Within hybrid DFT (HSE06), a slab cut parallel to the (10-10) plane of BaRh₂In (~12 Å thick, indexed on the ordered crystal's axes, outermost Rh replaced by Cu) is found to have a calculated electronic band gap of 0.00 eV.

Within DFT (r2SCAN), the (100) facet of monoclinic InAl₂Sb₃ (#5) (20.0 Å thick film) is found to have a calculated electronic band gap of 1.01 eV.

Within DFT-PBEsol, the (100) facet of monoclinic Ru₄NiSi₅ (#12) (5.9 Å thick film) is found to have a calculated electronic band gap of 0.00 eV.

Within hybrid DFT (HSE06), triclinic Al₈C₂S₃O₅ (#1) is found to have a calculated electronic band gap of 3.65 eV.

Ti2NbP (Cmcm) was studied in rev-vdW-DF2, where its calculated electronic band gap equals 0.00 eV.

Within hybrid DFT (HSE06), the (110) surface of CaScZnGa (F-43m) (9.7 Å film) is found to have a calculated electronic band gap of 0.00 eV.

The (100) facet of tetragonal YPdBi₂ (#129) (4.6 Å thick film) was studied in vdW-DF3-opt2, where its calculated electronic band gap equals 0.00 eV.

Within evGW0@r²SCAN, trigonal AlAsSiS (#156) is found to have a calculated electronic band gap of 2.22 eV.

Within DFT-PBEsol, the (010) facet of orthorhombic BaBi₂O₆ (#70) (8.1 Å thick film) is found to have a calculated electronic band gap of 1.26 eV. In the lab, bulk BaBi2O6 (P-31m) shows a band gap of 2.6 eV (powder, 295 K, diffuse reflectance).

Within hybrid DFT (HSE06), the (100) surface of RbLi2F3 (I4/mmm) (7.7 Å film) is found to have a calculated electronic band gap of 7.51 eV.

The (10-10) facet of hexagonal Laves phase NbCr₂ (12.6 Å thick film) was studied in DFT-PBEsol, where its calculated electronic band gap equals 0.00 eV.

Within PBEsol+D3(BJ), the (10-10) facet of hexagonal UPdSn (#194) (4.3 Å thick film) is found to have a calculated electronic band gap of 0.00 eV. When bulk UPdSn (CaIn2 type, P63/mmc) is measured, the band gap is 0 eV (a metal, no gap).

Within HSE12s, the (100) facet of tetragonal ScZr₂Ni₂ (#127) (10.9 Å thick film) is found to have a calculated electronic band gap of 0.00 eV.

The (10-10) facet of rhombohedral SrAu₆Si (#166) (9.7 Å thick film) was studied in hybrid DFT (HSE06), where its calculated electronic band gap equals 0.00 eV.

A two-dimensional structure of monoclinic Ti₂VSn₂S₁₀ (#12) (layer count 1) was studied in HSEsol, where its calculated electronic band gap equals 0.81 eV.

monoclinic ScCuSeS (#8) was studied in RS-DDH, where its calculated electronic band gap equals 1.60 eV.